| Compound | Symmetry | Case | Theory | Result | measured |
|---|---|---|---|---|---|
| PdZrO4 | #13 | - | DFT-r2SCAN | ΔHf -2.0 eV atom⁻¹ | - |
| KNa2Li6Sb3 | #71 | - | DFT-r2SCAN | ΔHf -0.7 eV atom⁻¹ | - |
| HgPt4Te3 | #6 | - | DFT-r2SCAN | G 13 GPa; modulus of elasticity in tension 37 GPa | - |
| CdAl2Br8 | Pc | - | r²SCAN+rVV10 | compression modulus 13 GPa | - |
| MgAg2 | #164 | nonmagnetic calculation | DFT-r2SCAN | average volume per atom 18 Å³/atom | - |
| Pa2AlC(10-10) slab | #194 | - | DFT-r2SCAN | specific surface energy 1.1 J m-2 | - |
| Ba2ZrS4(001) slab | #139 | against: TiO2 | r²SCAN+rVV10 | ionisation potential from a semi-local functional 4.69 eV; electron affinity χ from a semilocal functional 3.83 eV | - |
| Ir3AuBi8 | #148 | - | r²SCAN+rVV10 | magnetization M 0.0 μB/atom | - |
| Ba2La2Bi3 | #1 | - | r²SCAN+rVV10 | average volume per atom 38 Å³/atom | - |
| NaSbO2(OH)2 | #12 | - | r²SCAN+rVV10 | average volume per atom 11 Å³/atom | - |
| Pd6Ge2Bi | P-62m | - | r²SCAN+rVV10 | average volume per atom 16 Å³/atom | - |
| Li2GeOSe2 | #36 | - | DFT-r2SCAN | G 13 GPa; modulus of elasticity in tension 34 GPa | - |
| Ni25Si9 | P-3 | (10-13) surface, no spin | DFT-r2SCAN | specific surface energy 2.3 J m-2 | - |
| Ca2Mg(CN2)3 | #167 | - | r²SCAN+rVV10 | ΔHf -1.0 eV atom⁻¹ | - |
| CaV4O9 | P4/n | - | r²SCAN, with the LDA for the positron | defect-free positron lifetime τ_bulk 186 ps | - |
| HoIrSi | #62 | - | DFT-r2SCAN | crystallographic density Dx 12.11 g/cc; E_compound − E_competing phases -31 meV atom⁻¹; total DOS at the Fermi energy 0.33 per eV per atom | - |
| PrMnB4 | #139 | - | DFT-r2SCAN | ΔHf -0.5 eV atom⁻¹ | - |
| PtGe3O8(110) slab | #113 | - | DFT-r2SCAN | specific surface energy 1.3 J m-2 | - |
| UZr2C3 | P-3m1 | - | DFT-r2SCAN | magnetization M 0.0 μB/atom | - |
| NiCu2Al3(01-12) slab | #164 | nonmagnetic calculation | DFT-r2SCAN | specific surface energy 1.3 J m-2 | - |
| SrLaNiO4 | #63 | - | DFT-r2SCAN | ΔHf -2.6 eV atom⁻¹ | - |
| La6IrGa2 | P-62m | (11-20) surface | DFT-PBEsol | specific surface energy 0.9 J m-2 | - |
| 3R-niobium(IV) selenide | - | - | vdW-DF-cx | interlayer slip barrier per unit area 1.80 meV/Å^2; energy barrier for interlayer sliding at the more resistant gap if two exist 1.80 meV/Å^2 | - |
| LiCa3PtO6 | #167 | - | DFT-r2SCAN | largest atomic magnetic moment 0.32 μB; net magnetization 0.09 T; absolute value of the spin polarization at EF 90 %; energy gain of the FM state over the most stable alternative spin configuration 17.4 meV per magnetic atom | - |
| rubidium polyphosphate | #63 | - | r²SCAN+rVV10 | average volume per atom 18 Å³/atom | RbPO3 (P21/c): volume 16.50 Å³/atom (diffraction) |
| PbS | P4/ncc | - | r²SCAN+rVV10 | average volume per atom 26 Å³/atom | PbS (Fm-3m): volume 25.91 Å³/atom (150 K, diffraction) |
| Ga2Te3 | I-42d | - | r²SCAN+rVV10 | average volume per atom 31 Å³/atom | - |
| Cu2SiTe3 | Cc | - | DFT-HSE06 | calculated band gap Eg 1.0 eV | - |
| GdWO4Cl | #12 | - | DFT-r2SCAN | average volume per atom 18 Å³/atom | - |
| Mn3Al2Te6 | P-31c | - | DFT-r2SCAN | average volume per atom 29 Å³/atom | - |
| CrFe2 | P-3m1 | (0001) surface | DFT-r2SCAN | specific surface energy 2.5 J m-2 | - |
| TiAgGe2 | #2 | - | DFT-r2SCAN | compression modulus 107 GPa | - |